Task: estimate the revPBE+D3(BJ) result for InS [C2/m] (+1% biaxial strain in the (001) plane).
Answer: E_strained − E_unstrained 1.458 meV/atom and average in-plane stress (tensile positive) 1.028 GPa

Task: estimate the GGA-PBEsol result for TaNO [C2/m].
Answer: enthalpy of formation -2.00 eV per atom

Task: estimate the GGA-PBEsol result for ZrTa2 [I4/mmm] (+1.5% uniaxial strain along [001]).
Answer: average DOS within approximately ±0.2 eV of the Fermi level 1.279 states/eV per atom, E_strained − E_unstrained 1.822 meV/atom and axial stress under uniaxial loading (tensile positive) 1.932 GPa

Q: What does PBE+D3(BJ) give for ZrVS₂Se₂ [P3̄m1]?
A: The enthalpy of formation is -1.05 eV per atom.

Task: estimate the GGA-PBEsol result for Ni₄AgCuSn₂ [R3m].
Answer: cell length a 4.249 Å, cell length c 20.91 Å, density ρ 9.807 g/cc and average nearest-neighbor distance 2.535 Å

Q: What does GGA-PBEsol give for GaAlPAs [P3m1] (+0.5% biaxial strain in the (0001) plane)?
A: The cell length a is 3.945 Å, the cell length c is 12.87 Å, the density ρ is 3.879 g/cc, the average nearest-neighbor distance is 2.399 Å, the minimum distance from Ga to its nearest neighbors is 2.369 Å and the longest Ga bond length in the first coordination shell is 2.453 Å.

Q: What does GGA-PBE give for Ga7AlSb2As6 [R3] (remark: doubtful: it includes the strain energy of another functional's geometry)?
A: The enthalpy of formation is -0.16 eV per atom.

Task: estimate the LDA result for 2H-elemental silicon (ε_[11̄00] = +1%, uniaxial).
Answer: volume 19.7 Å^3/atom
In experiments on unstrained Si (Fd-3m), the volume is 20.02 Å³/atom (diffraction).

Task: estimate the PET-OMAD-S (machine-learned potential) result for SbAlPAs [Pmm2] (remark: without LO-TO splitting).
Answer: highest optical phonon frequency at Γ 334 1/cm

Task: estimate the rev-vdW-DF2 result for LiPdZn₂ [Fm3̄m] (at 5 GPa).
Answer: volume 13.3 Å^3/atom

Task: estimate the PET-OMat-S (machine-learned potential) result for Zn₅S₃Te₂ [R3m].
Answer: lowest Γ-point phonon frequency excluding acoustic modes (imaginary reported as negative) 31.04 1/cm

Task: estimate the GGA-PBE result for Ga₂Al₂As₃Bi [Pm].
Answer: volume 26.0 Å^3/atom

Q: What does GGA-PBEsol give for In₃NP₂ [Pm] ((001) biaxial strain, ε = -0.8%)?
A: The volume is 21.4 Å^3/atom.

Task: estimate the GGA-PBE result for CdIn₂GeO₆ [P6̄m2] (at 15 GPa) (remark: doubtful).
Answer: minimum distance from Ge to its nearest neighbors 1.767 Å

Q: What does r²SCAN give for Ga₂PAs [Cm] ((100) biaxial strain, ε = -2%)?
A: The theoretical Eg^dir is 1.668 eV.
When GaP0.5As0.5 (alloy, F-43m) is measured, the smallest direct gap is 2.04 eV (polycrystal, 1e+17 carriers per cm³, 300 K, electroreflectance).

Task: estimate the PBE+D3(BJ) result for Hf₂ZrS₆ [P3̄m1] ((0001) biaxial strain, ε = -1.5%).
Answer: cell length a 3.556 Å, cell length c 17.32 Å, density ρ 5.608 g/cc, average nearest-neighbor distance 2.532 Å, minimum distance from Hf to its nearest neighbors 2.527 Å and longest Hf bond length in the first coordination shell 2.527 Å

Q: What does GGA-PBE give for zinc-blende SiGe?
A: The harmonic mean of the directional hole effective masses is 0.132 m_0.

Task: estimate the WC result for K₂SbNbO₆ [P4/mmm] ((001) biaxial strain, ε = -2.4%).
Answer: theoretical Eg^dir 1.443 eV

Task: estimate the SevenNet-l3i5 (machine-learned potential) result for In2Ga2AlSb5 [Imm2] (-1.5% biaxial strain in the (001) plane).
Answer: volume 32.0 Å^3/atom

Q: What does optB86b-vdW give for HfGeSi2O8 [Pm] (-1.5% biaxial strain in the (010) plane)?
A: The harmonic mean of the directional hole effective masses is 1.595 m_0.

Q: What does GW (G₀W₀@PBE) give for rock-salt sodium fluoride [Fm3̄m]?
A: The theoretical band gap is 10.28 eV.
Experimentally, it has a band gap of 11.5 eV (approximate).

Q: What does PW91 give for Ta₂Nb₅C₇ [C2/m] (ordered C2/m structure with 38% unlike-atom pairs)?
A: The average DOS within approximately ±0.4 eV of the Fermi level is 0.350 states/eV per atom.

Q: What does MACE-MPA-0 (machine-learned potential) give for WRuIr2O8 [Cmmm] (-1% biaxial strain in the (100) plane)?
A: The volume is 11.2 Å^3/atom.

Q: What does GGA-PBE give for half-Heusler MgCuSb ((001) biaxial strain, ε = +1.5%)?
A: The volume is 20.6 Å^3/atom.
Experiment gives unstrained MgCuSb (F-43m) a volume of 19.55 Å³/atom (diffraction).

Q: What does LDA give for Cr2OSe [P-4m2] (spins alternating (110) planes)?
A: The largest atomic spin magnetic moment is 2.189 Bohr magnetons and the energy referenced to the state obtained from a ferromagnetic (FM) initial guess is -198.3 meV per Cr atom.

Q: What does PBE0@PBE give for SnGe₂O₆ [C2] (+2% (010) biaxial strain, out-of-plane dimension fixed)?
A: The theoretical Eg^dir is 5.181 eV.

Task: estimate the GGA-PBEsol result for Sr2TiSnO6 [I4/m] (+1.5% uniaxial strain along [001], other dimensions held).
Answer: theoretical band gap 2.94 eV

Task: estimate the PET-OMAD-S (machine-learned potential) result for FeCoAs₂ [Pmn2₁] ((001) biaxial strain, ε = -1.2%).
Answer: volume 12.7 Å^3/atom

Q: What does PBE+D3(BJ) give for PtSe₂ (platinum(IV) selenide) [P6₃/mmc]?
A: The Fermi-level density of states is 0.499 states/eV per atom and the E − E_1T is 405.9 meV/atom.

Task: estimate the revTPSS result for Mg₃Mn₄O₇ [Immm] ((100) biaxial strain, ε = -2.4%).
Answer: net magnetization 1.36 μB/atom

Task: estimate the GGA-PBE result for TiNbSi₄ [Amm2].
Answer: volume 14.8 Å^3/atom

Task: estimate the rVV10 result for Si₂CGe [Cm].
Answer: average DOS within approximately ±0.2 eV of the Fermi level 0.389 states/eV per atom